First-principles data

Ti5TaAl2C4 (P3m1), Zn substituting for Al (next to 6 Al, 3 Ta and 3 Ti), 25% Zn by rev-vdW-DF2 → density of states within about 0.4 eV of the Fermi energy 0.345 states/eV per atom
Si4CGe3 (Amm2, #38), neutral Ge vacancy (V_Ge) (site 2 of 2), 32-atom cell, chemical potentials of the pure elements by PBEsol (remark: doubtful) → formation energy 0.56 eV
Ti3CN2 (Immm, #71) by PET-OMAD-S (machine-learned potential) → lowest zone-centre optic mode frequency (negative when imaginary) 260.2 cm-1
TiSiO4 (Cmmm), (010) surface, 9.5 Å film by LDA+U (remark: doubtful: it includes the strain energy of another functional's geometry) → E_surf 1.69 J/m²
Cd2ZnSSe2 (I-4m2, #119), (100) face, thickness t = 6.3 Å by r2SCAN → E_vac − E_VBM 5.87 eV
SnGe2SeTe2 (P3m1), (11-20) surface, 6.2 Å film by PBE → calculated direct band gap 0.518 eV
WNbSi4 (C2/m, #12), Ta replacing Nb (Ta_Nb), on 1 of 6 sublattice sites by PBE → energy of substitution 0.20 eV
HfPtSi (Pnma, #62), neutral Hf vacancy (V_Hf), 24-atom cell, chemical potentials of the pure elements by PBEsol (remark: doubtful: it includes the strain energy of another functional's geometry) → formation energy 4.06 eV
Na6MgO4 (P6_3mc, #186), neutral Na interstitial (Na_i), supercell size: 44 atoms by PBE → largest atomic shift in the host crystal 0.519 angstrom
SnSi3Ge4 (Pmm2), neutral Ge vacancy (next to 2 Si and 2 Sn), 32-atom cell, from the pure elements by PET-OMAD-S (machine-learned potential) → formation energy 1.62 eV
cubic NbC, (001) face, thickness t = 6.7 Å by PBE → density of states within about 0.2 eV of the Fermi energy 0.401 states/eV per atom
Ga2AlPAs2 (P3m1, #156) by PBEsol → volume per atom 21.9 Å³ per atom
ordered Mg0.5Cd0.5O (P4/mmm, #123) by PBE+D3(BJ) (remark: doubtful: it includes the strain energy of another functional's geometry) → mixing energy relative to MgO and CdO in the Fm-3m structure 146.6 meV atom⁻¹
Na3LiBrCl3 (R3m, #160) by PET-OMat-S (machine-learned potential) → volume per atom 29.1 Å³ per atom
alpha-cristobalite SiO2 (P4_12_12, #92) by non-SCC DFTB (tight binding) → volume per atom 13.5 Å³ per atom; vs measured: volume 14.27 Å³/atom (diffraction)
YbMg2Sb2 (P-3m1, #164), (0001) face, thickness t = 7.4 Å by r2SCAN+D3(BJ) (remark: 4f levels left out) → electron affinity (EA) 2.25 eV
In2Ga3P2As3 (Cm) by PBE+D3(BJ) (remark: doubtful: the gap is so narrow that the bands may be inverted) → hole effective mass (harmonic mean over directions) 0.062 m0
InTaO2S2 (Cmmm, #65) by PBE → ΔEf -1.37 eV per atom
ordered Ga0.5Al0.5N (P3m1, #156), (11-20) face, thickness t = 4.7 Å by HSE06@PBE → calculated energy gap 2.85 eV
InGa3Al2As6 (P3m1, #156), neutral As vacancy (V_As) (site 4 of 6), 36-atom cell, chemical potentials of the pure elements by PBE (remark: doubtful) → formation energy 3.03 eV
theta-Al2O3 (C2/m) by WC → calculated largest gap near EF 4.305 eV, calculated electronic gap between occupied and empty levels 4.305 eV; vs measured: band gap 7.4 eV (θ)
ordered W0.5Mo0.5Si2 (P4/mmm, #123), (110) face, thickness t = 9.0 Å by r2SCAN → nearest-neighbor distance averaged over all atoms 2.531 angstrom, extent of the slab's atomic coordinates along the surface normal 6.884 angstrom, closest atom–atom distance 2.507 angstrom
ZrTiO4 (Pmc21), neutral Ti vacancy, 24-atom cell by PBE → mean radial shift ⟨Δr⟩ of the defect's first neighbours (negative if inward) 0.374 angstrom, largest atomic shift in the host crystal 1.141 angstrom
Ga2Al2NP3 (C2, #5), Ge replacing N (Ge_N), on 1 of 4 sublattice sites by PBE (remark: doubtful) → net spin magnetization integrated over the cell 0.104 Bohr magnetons, maximum atom-resolved spin moment 0.025 Bohr magnetons
PdSeO3 (P2_1/m, #11), 2D form, 1 layer thick by LDA → E_vac − E_VBM 5.47 eV
Hf2ZrCN2 (P-3m1, #164), (10-10) face, thickness t = 8.4 Å by PBE → nearest-neighbor distance averaged over all atoms 2.140 angstrom, extent of the slab's atomic coordinates along the surface normal 7.084 angstrom, closest atom–atom distance 2.030 angstrom
β-Si3N4 (P63/m), Ge substituting for N (site 2 of 2), 1 in 16 by PBE → calculated largest gap near EF 2.430 eV, calculated electronic gap between occupied and empty levels 0.000 eV; vs measured: undoped Si3N4 (amorphous): band gap 5.0 eV (298 K)
ZrTaC2 (P4/mmm), neutral Zr-on-Ta antisite, 32-atom cell, from the pure elements by LDA (remark: doubtful: it includes the strain energy of another functional's geometry) → formation energy -0.89 eV
Sn2S2SeTe (P3m1, #156), Sb replacing Te (Sb_Te), -0.75% biaxial strain in the (0001) plane (indexed on the ordered cell), 1 in 4 by PBE+D3 → energy of substitution -0.12 eV
Ti2N2FBr (Pmm2, #25), 2D form, 1 layer thick by SevenNet-0+D3(BJ) (machine-learned potential) → cleavage energy Ecl 0.35 J/m²
ordered Si0.5Ge0.5 (P1, #1), neutral Ge antisite on the Si site (Ge_Si) (site 2 of 6), supercell size: 36 atoms by PBE0@PBE → calculated largest gap near EF 1.615 eV, calculated electronic gap between occupied and empty levels 1.615 eV; vs measured: Si0.5Ge0.5 (alloy, amorphous): optical gap 1.43 eV (film, hydrogenated a-Si,Ge:H, about 50 at.% Ge, magnetron sputtered, Tauc plot)
GaH3 (Fd-3m, #227) by r2SCAN → ΔEf 0.25 eV per atom